DFT results

* Mg₂Zn₃O₅ in R3m, biaxial ε_∥ = -3%, (101̄0) plane: MACE-MPA-0 (machine-learned potential) energy relative to the unstrained cell 13.12 meV/atom, mean in-plane stress, positive in tension -5.587 GPa
* PdNiGe in P63/mmc: DFT (PBEsol) volume 13 Å³/atom
* InGaAlN₃ in Imm2: LDA (VWN) calculated band gap 0.9 eV
* Cd₂Bi₂O₇ in Fd3̄m: MACE-MPA-0 (machine-learned potential) bulk modulus 103 GPa
* Mo₂S₂SeTe in P3m1, +3% equibiaxial strain in (0001), other strain components zero: GW (G0W0 from LDA) (remark: doubtful) calculated band gap 0.6 eV
* B2 MgAg, biaxial ε_∥ = -0.75%, (111) plane: DFT (PBEsol) lowest optical phonon at the zone centre (negative if imaginary) 208.2 cm⁻¹
* Ga₄TeSeS₂ in P3m1: PBE+D3 energy of formation -0.6 eV/atom
* Pt₃Co₂Ni in Cmmm: EAM (force field) lowest optical phonon at the zone centre (negative if imaginary) 101.2 cm⁻¹
* Si3GeSn2 in Imm2, -0.8% uniaxial strain along [001]: SCAN density of states within about 0.2 eV of the Fermi level 0.046 states/eV per atom, energy relative to the unstrained cell 0.459 meV/atom, uniaxial stress, positive in tension -0.723 GPa
* SnGeO₄ in Cmmm, -0.75% axial strain in the [010] direction: rigid-ion Morse (force field) energy relative to the unstrained cell 0.886 meV/atom, uniaxial stress, positive in tension -3.592 GPa
* CuAu-ordered Ga2PAs in P-4m2, +0.8% biaxial strain in the (001) plane: DFT (PBE) hole mass (harmonic mean over directions) 0.115 m_e, energy relative to the unstrained cell 0.926 meV/atom, mean in-plane stress, positive in tension 0.935 GPa
* NiIr in P4/mmm: DFT (PBE) density of states within about 0.4 eV of the Fermi level 1.411 states/eV per atom
* PdGe₂ in I4/mcm: SevenNet-0 (machine-learned potential) volume 17 Å³/atom
* wurtzite MgS in P63mc: PET-OMAD-S (machine-learned potential) volume 23 Å³/atom; vs lab value: MgS (Fm-3m): volume = 17.61 Å³/atom (diffraction)
* NbAl5 in P6322, -0.8% uniaxial strain along [0001]: PET-MAD-S 1.6 (machine-learned potential) volume 16 Å³/atom
* MoZrCrN₃ in P3m1: AM05 (remark: not the ground state) density of states within about 0.4 eV of the Fermi level 0.509 states/eV per atom, largest spin moment on one atom 2.383 μB